| Compound | Space group | System | measured | Functional | Remark | Result |
|---|---|---|---|---|---|---|
| KHg2AlTe4 | P3121 | temperature: 300 | - | Boltzmann equation in r2SCAN | - | mean lattice thermal conductivity at 300 K by the Boltzmann equation in r2SCAN 0.26 W/(m K); lattice thermal conductivity in its worst direction at 300 K by the Boltzmann equation in r2SCAN 0.16 W/(m K); ratio of the best direction's lattice thermal conductivity to the worst's at 300 K by the Boltzmann equation in r2SCAN 1.99; mean width of the phonons, as a share of their frequency, in r2SCAN at 300 K 5.4 %; share of the lattice thermal conductivity that is tunnelling between modes in r2SCAN at 300 K 34 % |
| BaNiO3 | P63cm | temperature: 300 | - | Boltzmann equation in r2SCAN | - | mean lattice thermal conductivity at 300 K by the Boltzmann equation in r2SCAN 14.25 W/(m K); lattice thermal conductivity in r2SCAN at 300 K in the worst direction 2.58 W/(m K); ratio of the lattice thermal conductivity in r2SCAN at 300 K in the best direction to that in the worst 14.6; mean width of the phonons, as a share of their frequency, in r2SCAN at 300 K 1.5 %; share of the lattice thermal conductivity that is tunnelling between modes at 300 K by the Boltzmann equation in r2SCAN 6.03 % |
| Mn3VS4 | Pm-3m | temperature: 300, grain: 20 | - | Boltzmann equation in r2SCAN+rVV10 | without scattering by spins | mean lattice thermal conductivity at 300 K by the Boltzmann equation in r2SCAN 9.35 W/(m K); lattice thermal conductivity in its worst direction at 300 K by the Boltzmann equation in r2SCAN 9.35 W/(m K); ratio of the best direction's lattice thermal conductivity to the worst's at 300 K by the Boltzmann equation in r2SCAN 1.00; mean lattice thermal conductivity in r2SCAN with dispersion forces at 300 K in grains of 20 nm 3.3 W/(m K) |
| kyanite (Al2SiO5) | P-1 | temperature: 300 | thermal conductivity 14.2 W/(m K) (kyanite, polycrystal, 298 K) | Boltzmann equation in r2SCAN | - | mean lattice thermal conductivity at 300 K by the Boltzmann equation in r2SCAN 23.33 W/(m K); lattice thermal conductivity in r2SCAN at 300 K in the worst direction 21.2 W/(m K); ratio of the best direction's lattice thermal conductivity to the worst's at 300 K by the Boltzmann equation in r2SCAN 1.26; mean width of the phonons, as a share of their frequency, at 300 K by the Boltzmann equation in r2SCAN 0.76 %; share of the lattice thermal conductivity that is tunnelling between modes at 300 K by the Boltzmann equation in r2SCAN 3.60 % |
| Li2Be2AsP | P4/nmm | temperature: 300 | - | Boltzmann equation in r2SCAN | - | mean lattice thermal conductivity at 300 K by the Boltzmann equation in r2SCAN 6.91 W/(m K); lattice thermal conductivity in r2SCAN at 300 K in the worst direction 2.48 W/(m K); ratio of the lattice thermal conductivity in r2SCAN at 300 K in the best direction to that in the worst 3.7; mean width of the phonons, as a share of their frequency, in r2SCAN at 300 K 2.5 %; share of the lattice thermal conductivity that is tunnelling between modes at 300 K by the Boltzmann equation in r2SCAN 4.71 % |
| AlS | P2/m | temperature: 300 | - | Boltzmann equation in r2SCAN | - | mean lattice thermal conductivity at 300 K by the Boltzmann equation in r2SCAN 10.73 W/(m K); lattice thermal conductivity in r2SCAN at 300 K in the worst direction 2.55 W/(m K); ratio of the lattice thermal conductivity in r2SCAN at 300 K in the best direction to that in the worst 8.2; mean width of the phonons, as a share of their frequency, in r2SCAN at 300 K 0.8 %; share of the lattice thermal conductivity that is tunnelling between modes at 300 K by the Boltzmann equation in r2SCAN 2.31 % |
| GeTeO5 | C2/c | temperature: 300, grain: 20 | - | Boltzmann equation in r2SCAN | - | mean lattice thermal conductivity at 300 K by the Boltzmann equation in r2SCAN 12.81 W/(m K); lattice thermal conductivity in its worst direction at 300 K by the Boltzmann equation in r2SCAN 10.17 W/(m K); ratio of the best direction's lattice thermal conductivity to the worst's at 300 K by the Boltzmann equation in r2SCAN 1.76; mean width of the phonons, as a share of their frequency, at 300 K by the Boltzmann equation in r2SCAN 1.23 %; share of the lattice thermal conductivity that is tunnelling between modes at 300 K by the Boltzmann equation in r2SCAN 1.82 %; mean lattice thermal conductivity in r2SCAN at 300 K in grains of 20 nm 4 W/(m K) |
| Y2ThSi12O4 | R-3m | temperature: 300 | - | Boltzmann equation in r2SCAN | - | mean lattice thermal conductivity at 300 K by the Boltzmann equation in r2SCAN 18.53 W/(m K); lattice thermal conductivity in r2SCAN at 300 K in the worst direction 7.45 W/(m K); ratio of the lattice thermal conductivity in r2SCAN at 300 K in the best direction to that in the worst 3.2; mean width of the phonons, as a share of their frequency, in r2SCAN at 300 K 0.9 %; share of the lattice thermal conductivity that is tunnelling between modes at 300 K by the Boltzmann equation in r2SCAN 2.05 % |
| hafnon (HfSiO4) | - | temperature: 300 | thermal conductivity 13.3 W/(m K) (polycrystal, 97.6% dense, 303 K, laser flash and hot disk) | Boltzmann equation in r2SCAN | - | mean lattice thermal conductivity at 300 K by the Boltzmann equation in r2SCAN 20.31 W/(m K); lattice thermal conductivity in r2SCAN at 300 K in the worst direction 19.3 W/(m K); ratio of the best direction's lattice thermal conductivity to the worst's at 300 K by the Boltzmann equation in r2SCAN 1.15; mean width of the phonons, as a share of their frequency, at 300 K by the Boltzmann equation in r2SCAN 1.00 %; share of the lattice thermal conductivity that is tunnelling between modes at 300 K by the Boltzmann equation in r2SCAN 1.60 % |
| CaRu2H6 | Pnma | temperature: 300 | - | Boltzmann equation in r2SCAN | - | mean lattice thermal conductivity at 300 K by the Boltzmann equation in r2SCAN 4.65 W/(m K); lattice thermal conductivity in its worst direction at 300 K by the Boltzmann equation in r2SCAN 4.18 W/(m K); ratio of the best direction's lattice thermal conductivity to the worst's at 300 K by the Boltzmann equation in r2SCAN 1.28; mean width of the phonons, as a share of their frequency, at 300 K by the Boltzmann equation in r2SCAN 5.10 %; share of the lattice thermal conductivity that is tunnelling between modes at 300 K by the Boltzmann equation in r2SCAN 6.00 % |
| HgBe4TeSe3 | R3m | temperature: 300 | - | Boltzmann equation in r2SCAN | - | mean lattice thermal conductivity at 300 K by the Boltzmann equation in r2SCAN 12.98 W/(m K); lattice thermal conductivity in r2SCAN at 300 K in the worst direction 3.51 W/(m K); ratio of the lattice thermal conductivity in r2SCAN at 300 K in the best direction to that in the worst 5; mean width of the phonons, as a share of their frequency, in r2SCAN at 300 K 0.8 %; share of the lattice thermal conductivity that is tunnelling between modes at 300 K by the Boltzmann equation in r2SCAN 0.62 % |
| Li2HfTiRh2GeSi | R3m | temperature: 300 | - | Boltzmann equation in r2SCAN | - | mean lattice thermal conductivity at 300 K by the Boltzmann equation in r2SCAN 10.74 W/(m K); lattice thermal conductivity in its worst direction at 300 K by the Boltzmann equation in r2SCAN 9.24 W/(m K); ratio of the best direction's lattice thermal conductivity to the worst's at 300 K by the Boltzmann equation in r2SCAN 1.24; mean width of the phonons, as a share of their frequency, at 300 K by the Boltzmann equation in r2SCAN 0.70 %; share of the lattice thermal conductivity that is tunnelling between modes at 300 K by the Boltzmann equation in r2SCAN 1.26 % |
| Zn2Pt2GeO8 | C2/m | temperature: 300 | - | Boltzmann equation in r2SCAN | - | mean lattice thermal conductivity at 300 K by the Boltzmann equation in r2SCAN 24.66 W/(m K); lattice thermal conductivity in r2SCAN at 300 K in the worst direction 7.95 W/(m K); ratio of the lattice thermal conductivity in r2SCAN at 300 K in the best direction to that in the worst 4.2; mean width of the phonons, as a share of their frequency, in r2SCAN at 300 K 1.0 %; share of the lattice thermal conductivity that is tunnelling between modes at 300 K by the Boltzmann equation in r2SCAN 0.95 % |
| CuBO2 | I-4m2 | temperature: 300, grain: 20 | - | Boltzmann equation in r2SCAN | - | mean lattice thermal conductivity at 300 K by the Boltzmann equation in r2SCAN 97.72 W/(m K); lattice thermal conductivity in its worst direction at 300 K by the Boltzmann equation in r2SCAN 59.26 W/(m K); ratio of the best direction's lattice thermal conductivity to the worst's at 300 K by the Boltzmann equation in r2SCAN 1.97; mean width of the phonons, as a share of their frequency, at 300 K by the Boltzmann equation in r2SCAN 0.63 %; share of the lattice thermal conductivity that is tunnelling between modes at 300 K by the Boltzmann equation in r2SCAN 0.32 %; mean lattice thermal conductivity in r2SCAN at 300 K in grains of 20 nm 27.4 W/(m K) |
| hexagonal GaP | - | temperature: 300 | GaP (F-43m): thermal conductivity 110 W/(m K) (300 K) | Boltzmann equation in r2SCAN | - | mean lattice thermal conductivity at 300 K by the Boltzmann equation in r2SCAN 108.89 W/(m K); lattice thermal conductivity in its worst direction at 300 K by the Boltzmann equation in r2SCAN 103.73 W/(m K); ratio of the best direction's lattice thermal conductivity to the worst's at 300 K by the Boltzmann equation in r2SCAN 1.07; mean width of the phonons, as a share of their frequency, at 300 K by the Boltzmann equation in r2SCAN 0.58 %; share of the lattice thermal conductivity that is tunnelling between modes at 300 K by the Boltzmann equation in r2SCAN 0.04 % |
| Sr2CaNb4O8Te | P21/m | temperature: 300 | - | Boltzmann equation in r2SCAN | - | mean lattice thermal conductivity at 300 K by the Boltzmann equation in r2SCAN 7.48 W/(m K); lattice thermal conductivity in r2SCAN at 300 K in the worst direction 1.82 W/(m K); ratio of the lattice thermal conductivity in r2SCAN at 300 K in the best direction to that in the worst 5.7; mean width of the phonons, as a share of their frequency, in r2SCAN at 300 K 0.9 %; share of the lattice thermal conductivity that is tunnelling between modes at 300 K by the Boltzmann equation in r2SCAN 5.19 % |